Calculated properties

* K2CaPbCl6 in No. 225: MACE-MPA-0 (machine-learned potential) (remark: without LO-TO splitting) highest-frequency Γ mode without LO–TO splitting 260 cm⁻¹
* CS2 in P42/mnm: r2SCAN+D3(BJ) (remark: without LO-TO splitting) highest-frequency Γ mode without LO–TO splitting 1543 cm⁻¹; vs measured: CS2 (Cmce): highest zone-centre phonon = 1530 cm⁻¹ (ATR infrared)
* CaCoPdGe2 in No. 119: PET-OMat-S (machine-learned potential) (remark: without LO-TO splitting) highest-frequency Γ mode without LO–TO splitting 246 cm⁻¹
* NbW4Mo2 in No. 8: SevenNet-0 (machine-learned potential) (remark: without LO-TO splitting) highest-frequency Γ mode without LO–TO splitting 185 cm⁻¹
* Na2CaSiSe4 in I-42m: PET-OMat-S (machine-learned potential) (remark: without LO-TO splitting) highest-frequency Γ mode without LO–TO splitting 397 cm⁻¹
* NaAg2InCl6 in R3: r2SCAN (remark: without LO-TO splitting) highest-frequency Γ mode without LO–TO splitting 274 cm⁻¹
* SmFeGe in No. 129: PET-OMat-S (machine-learned potential) (remark: without LO-TO splitting) highest-frequency Γ mode without LO–TO splitting 253 cm⁻¹
* Na2FeC5N6H4O3 in No. 58: r2SCAN (remark: without LO-TO splitting) highest-frequency Γ mode without LO–TO splitting 3797 cm⁻¹; vs measured: highest zone-centre phonon = 3630 cm⁻¹ (FTIR)
* ordered TiFeCoAl0.5Ga0.5 in No. 115: MACE-MPA-0 (machine-learned potential) (remark: without LO-TO splitting) highest-frequency Γ mode without LO–TO splitting 353 cm⁻¹
* NbWPt6 in P4/mmm: MACE-MPA-0 (machine-learned potential) (remark: without LO-TO splitting) highest-frequency Γ mode without LO–TO splitting 171 cm⁻¹
* PtNi2Ge4 in No. 166: PET-OMat-S (machine-learned potential) (remark: without LO-TO splitting) highest-frequency Γ mode without LO–TO splitting 241 cm⁻¹
* Lu (lutetium) in No. 194, under uniaxial strain of -0.75% in the [11-20] direction: SevenNet-l3i5 (machine-learned potential) (remark: without LO-TO splitting) highest-frequency Γ mode without LO–TO splitting 94 cm⁻¹
* ZnRhCl6 in R-3: SevenNet-l3i5 (machine-learned potential) (remark: without LO-TO splitting) highest-frequency Γ mode without LO–TO splitting 318 cm⁻¹
* La2ScGaO6 in No. 12: SevenNet-l3i5 (machine-learned potential) (remark: without LO-TO splitting) highest-frequency Γ mode without LO–TO splitting 678 cm⁻¹
* FeCo4Sn5 in No. 123: SevenNet-l3i5 (machine-learned potential) (remark: without LO-TO splitting) highest-frequency Γ mode without LO–TO splitting 178 cm⁻¹
* SnPb5S3Te3 in No. 8: PET-OMat-S (machine-learned potential) (remark: without LO-TO splitting) highest-frequency Γ mode without LO–TO splitting 193 cm⁻¹